| crystal | symmetry | system | theory | remark | result | expt. |
|---|---|---|---|---|---|---|
| V3Zn2Al7 | P4/mmm | (001) surface | PET-MAD (on structures that it relaxed, not DFT) | - | barrier to splitting gaseous H2 by a learned potential, which relaxed the structures 0.00 eV; barrier to splitting adsorbed H2 by a learned potential, which relaxed the structures 0.27 eV | - |
| InP with 1×10¹⁵ cm⁻³ Cd at +0.5% strain | - | - | effective-mass theory with HSE06 parameters | - | rms radius 2.51 nm | - |
| Si: the Si(001) surface with 1 C and 2 O added, structure b9dd57 | - | - | DFT (r2SCAN) | - | energy from the start -0.44 eV | - |
| tetragonal La2MgO4 | I4/mmm | - | DFT (r2SCAN) | - | formation energy -3.44 eV per atom | - |
| orthorhombic PaRuSi2 | Cmcm | - | DFT (r2SCAN) | - | magnetic moment 0.00 μB per atom | - |
| nitrogen-decorated Σ3(111) boundary of vanadium | - | - | DFT (PBE) | - | segregation energy -0.428 eV per solute; embrittling potency -0.696 eV per solute; segregation energy of the least bound solute -0.428 eV; boundary expansion 0.158 Å | - |
| rhombohedral LiSr3SbO6 | R-3c | - | r2SCAN+U, scaled to measurement | - | energy of Mn⁴⁺'s ²E line from r2SCAN+U 1.83 eV | - |
| hexagonal LaYCu4 | P6/mmm | H interstitial (H_i) | DFT (r2SCAN) | - | binding energy of one added H atom 0.47 eV; volume that one added H atom takes up 2.9 Å³; change of the cell's net moment with one H atom added 0.00 μB | - |
| LiGaSe2 | I-42d | - | HSE06+D3 | - | theoretical least direct gap 3.37 eV; density 4.41 g/cm³; energy above competing phases -68 meV/atom | band gap 3.4 eV (powder, optical band gap); LiGaSe2 (Pna21): density 4.24 g/cm³ (single crystal, calculated from X-ray cell) |
| LiBa2TcO6 | Fm-3m | - | r2SCAN+rVV10 | - | magnetic moment 0.00 μB per atom | - |
| 10^20.11 cm⁻³ Ga-doped Si–8 at.% Ge grown at a temperature of 800 °C | - | - | Our DFT code (r2SCAN) | in holes, at the solubility limit | log10 of the doping limit per cm³ 20.03 | - |
| ThNCl | P4/nmm | (001) surface | r2SCAN+rVV10 | - | semilocal ionisation energy 6.04 eV; semilocal electron affinity 3.30 eV | - |
| antifluorite K2S | - | - | DFT (r2SCAN) | - | bulk modulus 20 GPa | - |
| MoTe2, doped with 10^18.5 cm⁻³ Nb, grown at 650 °C with anion share 0.3 | - | - | VASP (PBEsol with hybrid band edges) | an upper limit | log10 of the compensating charge per cm³ 12 | - |
| hexagonal PtSeS | P6_3mc | - | r2SCAN+D4 | - | formation energy -0.44 eV per atom | - |
| tetragonal CsRh2As2 | I4/mmm | - | DFT (PBE) | - | density 6.62 g/cm³; energy above competing phases -170 meV/atom; cohesive energy 4.24 eV/atom; states at Fermi level 0.32 per eV per atom | - |